DFT results

We ran GGA-PBE on TiTa2O7 (C2/c) and found that its volume is 12 Å³ per atom.
When VCaCs2Cl6 (Fm-3m, #225) is calculated with GGA-PBE, the volume is 29 Å³ per atom.
When Mo3BC (Cmcm, #63) is calculated with r2SCAN meta-GGA, the volume is 12 Å³ per atom.
When KBiHfS4 (P21/m) is calculated with r2SCAN+rVV10, the volume is 28 Å³ per atom.
We ran r2SCAN meta-GGA on GaSrGe (P6_3mc, #186) and found that its volume is 25 Å³ per atom.
We ran r2SCAN meta-GGA on NaVO(AsO4) (P21/c) and found that its volume is 12 Å³ per atom.
In experiments on AgO (C2/c), the volume is 13.33 Å³/atom (diffraction). When AgO (P6_222, #180) (spin-restricted) is calculated with r2SCAN meta-GGA, the volume is 13 Å³ per atom.
When Cd4Ir2Ba13 (Immm, #71) is calculated with r2SCAN meta-GGA, the volume is 49 Å³ per atom.
When PtPS (C2/c, #15) is calculated with r2SCAN+rVV10, the volume is 18 Å³ per atom.
We ran r2SCAN meta-GGA on HfMnRh2 (Fm-3m) and found that its volume is 16 Å³ per atom.
We ran r2SCAN meta-GGA on Pt7Sb (Fm-3m, #225) and found that its volume is 16 Å³ per atom.
When CoTiB4 (Cmmm, #65) is calculated with GGA-PBE, the volume is 8 Å³ per atom.